AgCNS (P63mc) by LDA -> volume per atom 20.4 Å3/atom; vs experiment: AgCNS (C2/c): volume 17.71 Å³/atom (diffraction)